When Mn2IrCo2PtAl2 (space group P-4m2) is calculated with SevenNet-0 (machine-learned potential), the elastic constant C44 is 59.31 GPa, the Poisson's ratio (Hill average) is 0.424, the longitudinal speed of sound in a polycrystal is 4.750 km/s, the transverse speed of sound in a polycrystal is 1.728 km/s and the elastic Debye temperature is 246.8 K.

When hexagonal SrNiO3 (space group P63/mmc) (-1.5% uniaxial strain along [1-100]) is calculated with DFT-PBEsol (remark: doubtful), the mean electron effective mass is 1.20 m_e.

When Cd3Se2Te (space group P-3m1, no. 164) is calculated with rev-vdW-DF2, the bulk modulus is 59 GPa.

When Mo3Co3Pt2 (space group Pmm2, no. 25) is calculated with DFT-HSE06 (remark: doubtful), the volume is 14.4 Å³/atom.

When VTaO4 (space group P2/c, no. 13) is calculated with PBEsol+DMFT, the largest lasting moment of a d shell in the paramagnet is 1.927 μB and the largest instantaneous moment of a d shell is 2.139 μB.

In experiments on unstrained Ba2FeMoO6 (Fm-3m), the volume is 13.13 Å³/atom (diffraction). We ran DFT-PBEsol on cubic double perovskite barium iron molybdate (-0.8% equibiaxial strain in (110)) and found that its volume is 12.7 Å³/atom.

We ran DFT (LDA) on Fe3GaAl2 (space group P4/mmm, no. 123) and found that its volume is 11.2 Å³/atom.

We ran DFT-r2SCAN on Ba3MgTa2S9 (space group P-3m1, no. 164) and found that its theoretical smallest direct gap is 0.952 eV.

When Au6Sn5 (space group C2/c, no. 15) (+1.5% equibiaxial strain in (001)) is calculated with DFT-PBEsol, the theoretical band gap is 0.00 eV.

We ran DFT-HSE06 on Y3Cu4Ge4 (space group Immm, no. 71) (under uniaxial strain of +3% in the [001] direction, other dimensions fixed) and found that its energy relative to the unstrained cell is 9.602 meV/atom and its uniaxial stress, positive in tension is 5.589 GPa.

We ran DFT-PBEsol on Ag4CuNiSn2 (space group Pm, no. 6) and found that its formation energy is 0.00 eV/atom.

When Na2YSbTe4 (space group P2/m, no. 10) is calculated with DFT-r2SCAN, the elastic Debye temperature is 206.5 K.

We ran DFT-PBEsol on Y2C3N6 (space group C2/m, no. 12) (+2.4% equibiaxial strain in (001)) and found that its mean electron effective mass is 0.76 m_e.

When V2NbCu3 (space group P4/mmm, no. 123) is calculated with SevenNet-0 (machine-learned potential) (remark: without LO-TO splitting), the highest zone-center phonon frequency is 305 cm-1.

When C3H9ISn (space group P21/m) is calculated with rVV10 (remark: doubtful), the hole mass (harmonic mean over directions) is 2.936 m_e.

We ran vdW-DF2 on Cr2PdTe6 (space group P-31m) (at 2 GPa) and found that its theoretical band gap is 0.00 eV.